[r²SCAN] Cs2TaBr4I2 in I4/mmm, tetragonal (remark: doubtful: two programs disagree under PBEsol): average volume per atom = 38.7 Å³/atom
[MACE-MPA-0+D3(BJ) (machine-learned potential)] orthorhombic perovskite SmRhO3: average volume per atom = 12.0 Å³/atom; vs expt.: volume = 11.81 Å³/atom (294 K, diffraction)